When fcc Fe is calculated with PBE+D2, the average DOS within approximately ±0.2 eV of the Fermi level is 1.621 states/eV per atom, the Fermi velocity averaged over the Fermi surface is 3.799 10⁵ m/s, the electron spin polarization in an energy window around EF is -8.20 % and the max. atomic spin moment ms is 0.449 Bohr magnetons. Experimentally, it has an ordered moment of 0.7 μB (γ (fcc), for Fe, approximate, metastable γ-Fe at low temperature).
We ran GGA-PBEsol on Nd2ZnTiO6 [P4/mmm] (at 10 GPa) (remark: doubtful) and found that its average DOS within approximately ±0.2 eV of the Fermi level is 1.532 states/eV per atom.
When NaYBi6 [P4/mmm] (at 1.5 GPa) is calculated with GGA-PBEsol, the average DOS within approximately ±0.2 eV of the Fermi level is 0.469 states/eV per atom.
When rock-salt NbC [Fm-3m] is calculated with r²SCAN, the average DOS within approximately ±0.2 eV of the Fermi level is 0.354 states/eV per atom and the Fermi velocity averaged over the Fermi surface is 8.442 10⁵ m/s.
We ran GGA-PBEsol on Ni2LuB2C [I4/mmm, #139] and found that its average DOS within approximately ±0.2 eV of the Fermi level is 0.506 states/eV per atom.
When LaTe [P6_3mc, #186] is calculated with r²SCAN, the average DOS within approximately ±0.2 eV of the Fermi level is 1.921 states/eV per atom, the Fermi velocity averaged over the Fermi surface is 1.634 10⁵ m/s and the energy relative to the rock-salt phase is 623.6 meV per atom.
When Sr2Cu3O5 [Immm] (-1% biaxial strain in the (100) plane) is calculated with GGA-PBEsol, the average DOS within approximately ±0.2 eV of the Fermi level is 0.448 states/eV per atom, the elastic strain energy is 2.445 meV per atom and the average in-plane normal stress (+ tensile, − compressive) is -3.233 GPa.
We ran GGA-PBE on CrMnP8 [C2, #5] and found that its average DOS within approximately ±0.2 eV of the Fermi level is 0.280 states/eV per atom, its electron spin polarization in an energy window around EF is 54.18 % and its max. atomic spin moment ms is 0.986 Bohr magnetons.
When SnCu2Au [F-43m, #216] is calculated with r2SCAN+rVV10, the average DOS within approximately ±0.2 eV of the Fermi level is 0.230 states/eV per atom and the Fermi velocity averaged over the Fermi surface is 11.48 10⁵ m/s.
We ran GGA-PBEsol on Ni2PdCoGe4 [Pm, #6] (+1.5% [100] uniaxial strain, lateral dimensions fixed) and found that its average DOS within approximately ±0.2 eV of the Fermi level is 0.319 states/eV per atom, its elastic strain energy is 1.770 meV per atom and its axial stress under uniaxial loading (tensile positive) is 3.380 GPa.
We ran PBE+D3(BJ) on NbSe2 [P6_3/mmc, #194] (P = 2 GPa) and found that its average DOS within approximately ±0.2 eV of the Fermi level is 0.819 states/eV per atom, its direction-averaged Drude plasma frequency is 3.225 eV, its basal-plane Drude plasma energy ħω_p is 3.627 eV, its c-axis Drude plasma frequency is 2.211 eV, its orientation-averaged ρλ product is 14.78 10⁻¹⁶ Ω m² and its bulk resistivity × MFP, basal plane is 11.70 10⁻¹⁶ Ω m². As measured, NbSe2 (P63/mmc) has a plasma energy of 2.71 eV (in the basal plane, from the integrated optical conductivity, on a single crystal) and a plasma energy of 1.21 eV (along c, from the integrated optical conductivity, on a single crystal). As measured, NbSe2 (P63/mmc) at ambient pressure has a plasma energy of 1.21 eV (along c, conductivity sum rule to 8).
We ran GGA-PBE on TaSi4CGe4 [Imm2] and found that its average DOS within approximately ±0.2 eV of the Fermi level is 0.402 states/eV per atom.
When Cd4CuRh [I422, #97] (at the lattice parameters of RhAuCd4) is calculated with GGA-PBEsol (remark: doubtful: the k-mesh, or the interpolation on it, may be too coarse), the average DOS within approximately ±0.2 eV of the Fermi level is 0.167 states/eV per atom.
When SnGaAg [I4mm, #107] ((001) biaxial strain, ε∥ = +2%, ε⊥ = 0) is calculated with GGA-PBEsol, the average DOS within approximately ±0.2 eV of the Fermi level is 0.440 states/eV per atom and the average in-plane normal stress (+ tensile, − compressive) is 2.583 GPa.
We ran r²SCAN on Rh2Sb [Fm-3m, #225] and found that its average DOS within approximately ±0.2 eV of the Fermi level is 0.403 states/eV per atom, its Fermi velocity averaged over the Fermi surface is 7.325 10⁵ m/s, its isotropic shear modulus μ (Hill approximation) is 56.69 GPa, its Young's modulus (Voigt–Reuss–Hill average) is 153.7 GPa, its elastic constant C11 is 265.2 GPa and its elastic constant C12 is 132.6 GPa.
We ran PW91 on Fe2BiSbO6 [Cm, #8] (+1% isotropic strain within the (100) plane) (remark: doubtful) and found that its average DOS within approximately ±0.2 eV of the Fermi level is 0.099 states/eV per atom and its electron spin polarization in an energy window around EF is -10.51 %.
When AlIn2AsSb2 [F222, #22] (+1.5% isotropic strain within the (001) plane) is calculated with GGA-PBEsol, the average DOS within approximately ±0.2 eV of the Fermi level is 0.411 states/eV per atom, the elastic strain energy is 3.780 meV per atom and the average in-plane normal stress (+ tensile, − compressive) is 1.685 GPa.
When ReNbS2Te2 [P-6m2, #187] is calculated with r2SCAN+rVV10, the average DOS within approximately ±0.2 eV of the Fermi level is 0.940 states/eV per atom.
When ZrNb3CN3 [Pm, #6] (+2.4% isotropic strain within the (001) plane) is calculated with GGA-PBE, the average DOS within approximately ±0.2 eV of the Fermi level is 0.439 states/eV per atom.
We ran PW91 on Hf2P [P-62m, #189] (-1.5% isotropic strain within the (0001) plane) and found that its average DOS within approximately ±0.2 eV of the Fermi level is 0.558 states/eV per atom.
We ran GGA-PBEsol on NiTiGe2Si2 [C2, #5] and found that its average DOS within approximately ±0.2 eV of the Fermi level is 0.568 states/eV per atom.
We ran GGA-PBEsol on rutile VO2 [P42/mnm] (-2% uniaxial strain along [001]) and found that its average DOS within approximately ±0.2 eV of the Fermi level is 0.523 states/eV per atom, its electron spin polarization in an energy window around EF is 69.71 %, its max. atomic spin moment ms is 0.945 Bohr magnetons, its elastic strain energy is 4.345 meV per atom and its axial stress under uniaxial loading (tensile positive) is -6.744 GPa.
We ran GGA-PBE on V3Sb2Se3 [P-62m] and found that its average DOS within approximately ±0.2 eV of the Fermi level is 0.721 states/eV per atom, its electron spin polarization in an energy window around EF is 55.65 % and its max. atomic spin moment ms is 1.265 Bohr magnetons.
When Hf4CN3 [Cmmm, #65] (uniaxial strain ε = -1.5% along [010]) is calculated with GGA-PBE, the average DOS within approximately ±0.2 eV of the Fermi level is 0.233 states/eV per atom.